1. monoclinic Ag₂Te: DFT (PBEsol) volume 21.8 Å³/atom; vs experimental value: volume = 22.56 Å³/atom (297 K, diffraction)